Na5FeO4 (Pbca): theory against experiment

Volume. Calculations give 13.73 Å³/atom with r2SCAN+U. Experiment gives 13.95 Å³/atom (diffraction).